| compound | space group | case | theory | remark | result | measured |
|---|---|---|---|---|---|---|
| scheelite-type calcium molybdate | I41/a | phosphorus substituting for oxygen (P_O), 1-in-16 replacement | HSE | - | calculated widest band gap in the vicinity of the Fermi level 1.557 eV; calculated energy of the lowest unoccupied state relative to the highest occupied state 1.557 eV; total magnetic moment per cell 1 μB; largest atomic spin magnetic moment 0.399 μB | undoped CaMoO4 (tetragonal scheelite, I41/a): band gap 3.79 eV (powder, UV-vis diffuse reflectance) |
| CsSrBr3 | R3c | (11-20) surface, 8.4 Å film | SCAN+rVV10 | - | VBM depth below vacuum 6.79 eV | - |
| ZnSr(001) surface | Pnma | film thickness 15.5 Å | optB88-vdW | - | density of states N(E) averaged over approximately E_F ± 0.2 eV 0.907 states/eV per atom | - |
| gallium(III) sulfide | Cmc21 | sheet, number of layers: 1 | HSE06+D3 | - | ⟨d_NN⟩ 2.284 angstrom; thickness t measured between outermost atomic centres 6.807 angstrom; lattice parameter along the a axis 3.621 angstrom; b lattice parameter 5.923 angstrom | - |
| SnGaZn2Pd4 | P4/mmm | cadmium substituting for zinc (Cd_Zn) (14-fold site), 1-in-8 replacement | PET-OMat-S (machine-learned potential) | - | substitution energy 0.18 eV | - |
| Cu10Pt2PdCo | Pm | - | MACE-MPA-0 (machine-learned potential) | - | E_f -0.02 eV/atom | - |
| Mn2MgO8 | P-3m1 | sheet, number of layers: 1 | HSEsol | - | calculated electronic band gap 3.07 eV | - |
| ZnNi4Y2As3 | P-4m2 | neutral vacant nickel site (Vac_Ni) (site 3 of 3), supercell size: 30 atoms, reference: pure elements | GGA-PBEsol | - | ΔE_f 0.61 eV | - |
| Hf2TiGeO8 | P2/m | neutral O vacancy (next to 1 Ge and 2 Hf), 24-atom cell, from the pure elements | HSE | doubtful: it includes the strain energy of another functional's geometry | ΔE_f 5.40 eV | - |
| germanium diselenide | I-42d | cadmium substituting for germanium (Cd_Ge), 1-in-16 replacement | HSE | - | calculated widest band gap in the vicinity of the Fermi level 2.184 eV | undoped GeSe2 (amorphous): optical gap 2.24 eV (298 K, approximate) |
| AlMgNa2F7 weberite | - | sulfur substituting for fluorine (S_F) (next to 1 Al), 1-in-28 replacement | HSE | - | calculated widest band gap in the vicinity of the Fermi level 3.588 eV; calculated energy of the lowest unoccupied state relative to the highest occupied state 2.067 eV; total magnetic moment per cell 1 μB; largest atomic spin magnetic moment 0.630 μB | - |
| RuTa2Si2 | C2/m | neutral vacant tantalum site (Vac_Ta), 30-atom supercell | r²SCAN | - | average outward movement of the atoms coordinating the defect site -0.025 angstrom; max. displacement of host atoms 0.221 angstrom | - |
| Hf3SSe3Te2 | P3m1 | antimony substituting for sulfur (Sb_S), 1-in-4 replacement | vdW-DF-cx | - | density of states N(E) averaged over approximately E_F ± 0.4 eV 0.240 states/eV per atom | - |
| Ni3Mn2Si | P63/mmc | indium substituting for silicon (In_Si), 1-in-6 replacement | SOGGA | - | density of states N(E) averaged over approximately E_F ± 0.4 eV 0.695 states/eV per atom; spin polarization ratio near the Fermi energy -23.03 %; total magnetic moment per cell 48.05 μB; largest atomic spin magnetic moment 3.474 μB | - |
| Lu3La5Si8O28 | P1 | - | GGA-PBEsol | doubtful: two programs disagree under PBEsol | conduction-band effective mass 0.86 mₑ | - |
| Sc6Sb5Te | C2/m | - | GGA-PBEsol | - | density of states N(E) averaged over approximately E_F ± 0.4 eV 0.283 states/eV per atom; isotropic shear modulus μ (Hill approximation) 39.72 GPa; Hill Young's modulus E_H 100.6 GPa; Voigt-Reuss-Hill Poisson ratio ν_VRH 0.266; speed of sound (longitudinal, polycrystalline) 4.679 km s⁻¹; S-wave velocity of the polycrystalline material 2.641 km s⁻¹ | - |